Measurements on unstrained Na2ZnSe2 (Ibam) find a band gap of 2.9 eV (powder, diffuse reflectance). Calculations on Na2ZnSe2 [P21/c] (on the lattice of Na2ZnS2) with HSE06@PBE yield a theoretical lowest direct band-gap energy E_dir of 2.869 eV. In experiments on unstrained TiO2 (anatase, I41/amd), the smallest direct gap is 3.98 eV (experiment quoted from earlier work). Calculations on TiO2-II [Pbcn] (-0.8% uniaxial strain along [001]) with LAK yield a theoretical lowest direct band-gap energy E_dir of 3.129 eV.